Computed values

PBEsol predicts that Lu4FeCo3C4 (P-4m2) has a mean atomic volume of 14 Å^3/atom.

In the lab, FeNi3 (Pm-3m) shows a volume of 11.14 Å³/atom (diffraction). r2SCAN gives FeNi3 (P63/mmc) a mean atomic volume of 11 Å^3/atom.

r2SCAN predicts that the molybdenum boride Mo4B (P4/mbm) has a mean atomic volume of 14 Å^3/atom.

r2SCAN gives B16Fe5N16NiS6 (C2) a mean atomic volume of 13 Å^3/atom.

r2SCAN gives BaB5O7N (P21) a mean atomic volume of 8 Å^3/atom.

r2SCAN gives the lanthanum ytterbium telluride La2Yb2Te5 (C2/m) a mean atomic volume of 37 Å^3/atom.

r²SCAN+U+rVV10 predicts that Ga2SnVO4 (P2/c) has a mean atomic volume of 15 Å^3/atom.

r2SCAN predicts that the neodymium copper ruthenium oxide Nd2CuRuO6 (P2_1/c) has a mean atomic volume of 12 Å^3/atom.

r2SCAN gives Ba2N5PW (Pmc2_1) a mean atomic volume of 18 Å^3/atom.

r²SCAN+U+rVV10 gives F2Ni14O13 (P-3m1) a mean atomic volume of 9 Å^3/atom.

r2SCAN gives the Nb-Ru compound Nb3Ru (P4/mmm) a mean atomic volume of 17 Å^3/atom.

r2SCAN gives C8N16Na4PbTi3 (R-3m) a mean atomic volume of 12 Å^3/atom.

r2SCAN gives the indium molybdenum nitride InMo3N5 (P6_3/mmc) a mean atomic volume of 11 Å^3/atom.

r²SCAN+rVV10 gives O5SbW (P-1) a mean atomic volume of 11 Å^3/atom.

PBEsol gives the Co-Pd-Zn compound Co2PdZn2 (I4/mmm) a mean atomic volume of 12 Å^3/atom.

r2SCAN gives LiScNb2Fe4P4 (Pmma) a mean atomic volume of 14 Å^3/atom.

PBEsol gives the nickel palladium telluride NiPd6Te (Fm-3m) a mean atomic volume of 15 Å^3/atom.

r2SCAN predicts that the La-Fe-Al compound LaFe4Al8 (P1) has a mean atomic volume of 15 Å^3/atom.

As measured, MnIr (P4/mmm) has a volume of 13.53 Å³/atom (diffraction). r2SCAN predicts that the Mn-Ir compound MnIr (P6_3/mmc) has a mean atomic volume of 14 Å^3/atom.

r2SCAN gives the strontium carbide Sr2C (Fm-3m) a mean atomic volume of 25 Å^3/atom.

r²SCAN+rVV10 gives the cobalt gold selenide Co2Au2Se5 (Pm) a mean atomic volume of 19 Å^3/atom.

r2SCAN predicts that the Mn-Ir compound Mn3Ir (Cmcm) has a mean atomic volume of 14 Å^3/atom.

r²SCAN+U gives TiSi2O5 (P-1) a mean atomic volume of 13 Å^3/atom.

r2SCAN gives ScGaSiO5 (P-1) a mean atomic volume of 11 Å^3/atom.